First-principles data

HSE12s run on LaSnO (No. 129) finished: N(E) within ~0.2 eV of E_F = 0.193 states/eV per atom
rev-vdW-DF2 run on HfTa2Te6 (No. 12), under 3 GPa finished: mean atomic volume = 25.7 Å³/atom
r2SCAN+D3(BJ) run on C8H16N2O8S2 (No. 2), under 4.5 GPa finished: electron effective mass = 3.75 m0
DD-PBE0 run on Cd3HgS4 (Amm2), -1.5% biaxial strain in the (010) plane finished: photon energy at which the absorption coefficient reaches 10 μm⁻¹ = 2.993 eV, reflectivity at 589 nm = 20.23 %, refractive index n (λ = 589 nm) = 2.590, extinction coefficient at 589 nm = 0.318, refractive index n (λ = 193 nm) = 2.312, extinction coefficient at 193 nm = 1.335
DFT (r2SCAN) run on La4Al2O (No. 139) finished: D_calc = 5.138 g/cc, mean nearest-neighbour distance = 2.808 Å, a-axis length = 4.901 Å, c-axis length = 16.84 Å, average Al-site bond length (9 nearest neighbors) = 3.409 Å
hybrid DFT (HSE06) run on Ba3GeS4 (P4/mmm) (remark: doubtful: the k-mesh, or the interpolation on it, may be too coarse) finished: extinction coefficient at 589 nm = 0.067
PBEsol+D3(BJ) run on wurtzite SiC, wurtzite starting geometry finished: total-energy difference E − E_P3m1 = 2.91 meV/atom
r2SCAN+rVV10 run on IrCuS4 (No. 65) finished: mean atomic volume = 17.6 Å³/atom
DFT (r2SCAN) run on TaRu (No. 123), under 12 GPa finished: a-axis length = 3.008 Å, c-axis length = 3.349 Å, D_calc = 15.45 g/cc, mean nearest-neighbour distance = 2.707 Å, shortest Ta–neighbor distance in the first coordination shell = 2.707 Å, longest Ta–neighbour distance in the first coordination sphere = 3.349 Å [expt.: TaRu (L1_0, P4/mmm) at ambient pressure: density 14.83 g/cm³; TaRu (P4/mmm) at ambient pressure: a = 3.02, c = 3.37 Å (diffraction)]
hybrid DFT (HSE06) run on Sr2GeO4 (No. 14) finished: a-axis length = 5.867 Å, length of lattice vector b = 7.232 Å, c-axis length = 11.11 Å, D_calc = 4.927 g/cc, mean nearest-neighbour distance = 1.953 Å, interaxial angle β in the conventional cell = 116.9 deg
DFT (PBEsol) run on Ge3Bi6SbAs2 (No. 12) finished: mean atomic volume = 26.8 Å³/atom
DFT (PBEsol) run on Zr2RuPt3Si4 (No. 115), under 15 GPa finished: N(E) within ~0.2 eV of E_F = 0.326 states/eV per atom